Calculated properties

With rev-vdW-DF2, we obtain for PbSnSSe (Pm) (-3% biaxial strain in the (001) plane) a lattice constant a of 4.248 Å, a lattice constant b of 4.068 Å, a lattice constant c of 11.90 Å, a density of 7.056 g/cm³, a mean distance to the nearest neighbour of 2.729 Å and a shortest distance from Pb to its first shell of neighbours of 2.825 Å.

Measurements on NiAs2 (Pnnm) find a = 4.758, b = 5.795, c = 3.544 Å (diffraction, on the paper's own axes). Measurements on unstrained NiAs2 (rammelsbergite, Pnnm) find a density of 7.1 g/cm³. Calculations on rammelsbergite (nickel diarsenide) (biaxial ε_∥ = -1.6%, (001) plane) with r2SCAN yield a lattice constant a of 4.673 Å, a lattice constant b of 5.677 Å, a lattice constant c of 3.610 Å, a density of 7.233 g/cm³, a mean distance to the nearest neighbour of 2.319 Å and a shortest distance from As to its first shell of neighbours of 2.319 Å.

With PBE, we obtain for N3Sc2Y (P-3m1) (at 6 GPa) a lattice constant a of 3.253 Å, a lattice constant c of 15.93 Å, a density of 5.024 g/cm³, a mean distance to the nearest neighbour of 2.284 Å, a shortest distance from Y to its first shell of neighbours of 2.366 Å and a longest distance from Y to its first shell of neighbours of 2.366 Å.

Measurements on CuPt (hongshiite, R-3m) at ambient pressure find a density of 15.63 g/cm³. Calculations on CuPt (Pm-3m) (at 12 GPa) with r2SCAN yield a lattice constant a of 2.946 Å, a density of 16.80 g/cm³, a mean distance to the nearest neighbour of 2.551 Å and a shortest distance from Pt to another atom of 2.551 Å.

With PBE, we obtain for As4Mn5NiSb5 (P4/n) a lattice constant a of 8.398 Å and a lattice constant c of 7.677 Å.

With r2SCAN, we obtain for ordered CdS0.25Se0.5Te0.25 (Pm) (biaxial ε_∥ = -2%, (001) plane) a lattice constant a of 6.990 Å, a lattice constant b of 4.282 Å, a lattice constant c of 7.740 Å, a density of 5.500 g/cm³, a mean distance to the nearest neighbour of 2.612 Å and a shortest distance from Se to its first shell of neighbours of 2.619 Å.

Calculations on GeNiPt7Si7 (Pm) (uniaxial [010] strain of -1.2%) with PBE yield a lattice constant a of 8.254 Å, a lattice constant b of 3.562 Å, a lattice constant c of 8.256 Å, a density of 11.61 g/cm³, a mean distance to the nearest neighbour of 2.413 Å and a shortest distance from Si to its first shell of neighbours of 2.367 Å.

Calculations on Al2COTi4 (P-3m1) with PBEsol yield a lattice constant a of 2.989 Å, a lattice constant c of 13.60 Å, a density of 4.316 g/cm³ and a mean distance to the nearest neighbour of 2.261 Å.